Calculated properties

LiO<sub>4</sub>Rb<sub>2</sub>V (Cmc2<sub>1</sub>) / PBE / theoretical density 3.43 g cm⁻³ / energy relative to the most stable decomposition products -41 meV/atom / atomization energy per atom 4.88 eV per atom
thortveitite-type manganese(II) pyrovanadate / r²SCAN+U / theoretical density 3.85 g cm⁻³ / energy relative to the most stable decomposition products -16 meV/atom [observed: density = 3.79 g/cm³ (thortveitite type, pycnometry)]
DyS (Fm-3m) / r2SCAN (remark: 4f moments left out) / net spin moment 0.00 μB per atom
Co2Mn3CrO8 (R-3m) / r2SCAN / net spin moment 0.64 μB per atom
Cs<sub>2</sub>GeI<sub>6</sub> (Fm-3m) / r²SCAN+rVV10 / computed band gap 0.00 eV
CaYCrO4 (Pc) / r²SCAN+U / mean atomic volume 12.2 Å3/atom
AgF<sub>2</sub>O<sub>2</sub>Tl (P-1) / r2SCAN / computed minimum vertical gap between the valence and conduction bands 0.62 eV
Cr5B3 (I4/mcm) / r2SCAN / mean atomic volume 9.0 Å3/atom [observed: volume = 9.91 Å³/atom (diffraction)]
HfLi<sub>6</sub>MgO<sub>6</sub> (R3) / r2SCAN / theoretical density 4.28 g cm⁻³ / energy relative to the most stable decomposition products 53 meV/atom / atomization energy per atom 4.99 eV per atom
Al<sub>2</sub>Be<sub>3</sub>P<sub>4</sub> (I-42m) / r2SCAN / computed minimum vertical gap between the valence and conduction bands 1.42 eV
Cs<sub>3</sub>F<sub>9</sub>Mn<sub>2</sub> (Cm) / r²SCAN+U+rVV10 / computed band gap 1.45 eV
CsCuO<sub>2</sub> (Cmcm) / r2SCAN / net spin moment 0.00 μB per atom
α-cuprous aluminum chloride / r²SCAN+D4 / net spin moment 0.00 μB per atom
ClNa<sub>4</sub>O<sub>4</sub>Ta (C2/m) / PBE / ΔH<sub>f</sub> -2.08 eV per atom
O<sub>8</sub>PdSb<sub>2</sub>Tl (Immm) / r2SCAN / net spin moment 0.00 μB per atom
VCrBe4 (F-43m) / r2SCAN / theoretical density 4.03 g cm⁻³ / atomization energy per atom 4.15 eV per atom / density of states at the Fermi level 0.25 per eV per atom